Calculated properties

crystal & symmetry & system & functional & result & experiment \\
\hline
TiSi3C4 & R3m & - & RS-DDH & theoretical smallest direct gap 2.266 eV & - \\
YInSe3 & Pnma & - & r2SCAN & theoretical smallest direct gap 1.348 eV & - \\
trigonal ordered Hg0.375Zn0.625S0.625Se0.375 & P3m1 & -2.4% equibiaxial strain in (0001) & HSE06 & theoretical smallest direct gap 0.553 eV; strain energy per atom 9.433 meV per atom; mean in-plane stress (negative in compression) -2.783 GPa & - \\
trigonal Ba2 I1 P1 & P-3m1 & - & HSE03 & theoretical smallest direct gap 1.953 eV & - \\
Mg2BiSbO6 & R-3 & - & PBEsol & theoretical smallest direct gap 2.905 eV & - \\
rhombohedral Cs1 Sb1 Sn1 & R3m & - & HSE12s & theoretical smallest direct gap 0.590 eV & - \\
ScIn3BN5 & R3m & - & MN15-L & theoretical smallest direct gap 0.513 eV & - \\
tetragonal ordered Sn0.25Ge0.75Se2 & P-4 & - & evGW0@r2SCAN & theoretical smallest direct gap 2.607 eV & - \\
cubic Hg1 K1 Sb1 Sr1 & F-43m & - & HSE06 & theoretical smallest direct gap 1.363 eV & - \\
tetragonal As1 B2 N1 & P-4m2 & +0.5% equibiaxial strain in (001) & HISS & theoretical smallest direct gap 1.233 eV; strain energy per atom 0.707 meV per atom; mean in-plane stress (negative in compression) 2.442 GPa & - \\
tetragonal Cu1 Ga1 Mg2 S4 & I-4 & - & PBEsol & theoretical smallest direct gap 1.635 eV & - \\
GaS & R-3m & - & evGW@r2SCAN & theoretical smallest direct gap 3.291 eV & GaS (3-layer polytype, R-3m): band gap = 2.55 eV (film, room-temperature photoluminescence) \\